Task: estimate the AM05 result for cubic CoSe2.
Answer: magnetic moment per atom 0.00 Bohr magnetons per atom

Task: estimate the RPBE result for Ni3S2 (R32, No. 155).
Answer: atomic volume 13.9 Å³/atom
As measured, it has a volume of 13.50 Å³/atom (diffraction).

Task: estimate the r2SCAN result for CdI2-type MnI2.
Answer: spin magnetic moment of Mn 4.56 Bohr magnetons
Experiment gives MnI2 (P-3m1) an ordered moment of 4.6 μB (hexagonal, for Mn, neutron diffraction).

Task: estimate the PBE0 result for Ba3Cr2O8 (R-3m, No. 166) (remark: in its own antiferromagnetic order).
Answer: magnetic moment per atom 0.00 Bohr magnetons per atom

Q: What does RPBE give for Nb4AlC3 MAX phase?
A: The elastic stiffness constant C33 is 336 GPa, the elastic stiffness constant C44 is 154 GPa and the elastic stiffness constant C66 is 148 GPa.

Task: estimate the revPBE result for olivine Mg2SiO4.
Answer: calculated bandgap 4.63 eV
Measurements on it find a band gap of 8.8 eV (forsterite, olivine, approximate).

Task: estimate the rev-vdW-DF2 result for ZnSc2S4 (Fd-3m).
Answer: formation energy per atom -1.70 eV atom⁻¹

Task: estimate the PBE result for YGa2 (P6/mmm, No. 191).
Answer: atomic volume 21.1 Å³/atom
Measurements on YGa2 (P6/mmm) find a volume of 21.10 Å³/atom (diffraction).

Task: estimate the MS2 result for L21 Ru2VSi.
Answer: atomic volume 12.8 Å³/atom

Task: estimate the LC-ωPBE result for rock-salt SrSe (Fm-3m) (on the r2SCAN+rVV10 structure).
Answer: calculated min. direct gap 8.55 eV
Experiment gives it a smallest direct gap of 4.47 eV (NaCl structure, 2 K, at X).

Task: estimate the PET-MAD (a learned potential that was trained on r²SCAN), at its own relaxed structure and not DFT's result for YAu3 (Pmmn).
Answer: atomic volume 20.1 Å³/atom

Task: estimate the PBEsol, Reuss's bound at 300 K, on the crystal relaxed again in that result for wurtzite InN (P63mc).
Answer: bulk elastic modulus 132 GPa
When InN (P63mc) is measured, the bulk modulus is 125 GPa (wurtzite, X-ray diffraction).

Q: What does BLYP give for Cu2SnS3 (Cc, No. 9)?
A: The atomic volume is 22.1 Å³/atom.
In experiments on it, the volume is 20.06 Å³/atom (293 K, diffraction).

Task: estimate the HSE06+D3 result for ZrSiS (P4/nmm).
Answer: a 3.497 Å and c lattice constant 7.919 Å
Experiment gives it a = 3.544, c = 8.055 Å (diffraction).

Task: estimate the r²SCAN+rVV10 result for CsCl-type LaMg.
Answer: atomic volume 31.1 Å³/atom
Measurements on it find a volume of 31.17 Å³/atom (diffraction).

Q: What does B3LYP give for orthorhombic perovskite LaGaO3?
A: The calculated bandgap is 5.32 eV.
As measured, it has a band gap of 4.4 eV.